DFT-PBEsol run on Hf2TiS3Se3 in P3m1, no. 156, I on the Se site (I_Se) (site 1 of 3), substitution level 1/12 (remark: doubtful: it includes the strain energy of another functional's geometry) finished: substitution energy = -0.22 eV
DFT-PBEsol run on BN in P-6m2, no. 187, sheet, number of layers: 1 finished: effective mass of electrons = 0.93 m0
DFT (LDA) run on LiCoAs in P4/nmm, neutral Li vacancy, 24-atom cell, from the pure elements (remark: doubtful: it includes the strain energy of another functional's geometry) finished: formation energy E_f = 1.49 eV
BLYP run on hexagonal NiSe in P63/mmc, no. 194, (10-10) surface plane, 6.3 Å slab finished: work function φ = 4.89 eV
DFT (LDA) run on ScAlO3 perovskite, (001) surface plane, 7.5 Å slab finished: IP = 6.76 eV
HSE06@PBE run on ordered In0.5Ga1.5O3 in R3, no. 146 finished: theoretical largest E_g near the Fermi energy = 3.762 eV, theoretical electronic gap between occupied and empty levels = 3.762 eV; vs observed: In0.5Ga1.5O3 (alloy, monoclinic beta-Ga2O3 type (dominant), C2/m): band gap 4.55 eV (film)
PW91 run on C54-TiSi2, (100) surface plane, 3.6 Å slab finished: D(E) averaged from about 0.2 eV below to about 0.2 eV above E_F = 0.637 states/eV per atom
PBEsol+D3 run on Al6P2As3Sb in Cm, no. 8 finished: E_form = -0.40 eV per atom
HSE06@PBE run on hexagonal Na3Sb in P63/mmc, no. 194, (10-10) surface plane, 4.6 Å slab finished: theoretical minimum direct band gap = 0.851 eV; vs observed: Na3Sb (hexagonal, Na3As type, P63/mmc): band gap 1.1 eV (n-type)
HSEsol run on rhombohedral Al4C3 in R-3m, (11-20) surface, 8.3 Å film finished: IP = 5.27 eV
PET-OMat-S (machine-learned potential) run on CoNiCu in Imm2, no. 44 finished: Voigt–Reuss–Hill shear modulus = 75.27 GPa, VRH-averaged elastic modulus E = 198.2 GPa, Poisson's ratio (Hill) = 0.316, polycrystalline longitudinal sound velocity = 5.576 km/s, aggregate shear-wave velocity V_S = 2.890 km/s, Debye temperature (elastic) = 431.4 K
PBEsol+D3(BJ) run on Bi2SSeTe in R3m, no. 160, sheet, 2-layer-thick film (remark: doubtful) finished: IP = 5.23 eV
DFT-PBE run on SnBi2SeS2 in Immm, no. 71 (remark: doubtful: the cell and its end members may not have kept one structure) finished: mixing enthalpy with respect to Immm SnBi2Se3 and Immm SnBi2S3 = 8.670 meV atom⁻¹
DFT-PBE run on thortveitite (Sc2Si2O7), (110) surface plane, 10.2 Å slab finished: IP = 7.17 eV
PBE+D3(BJ) run on WSTe in R3m, sheet, 1 layer (remark: doubtful) finished: electron affinity = 4.40 eV
DFT-PBE run on NiIrGe in P4/nmm, no. 129, (001) surface plane, 12.2 Å slab (remark: doubtful: it includes the strain energy of another functional's geometry) finished: specific surface energy = 1.51 J/m^2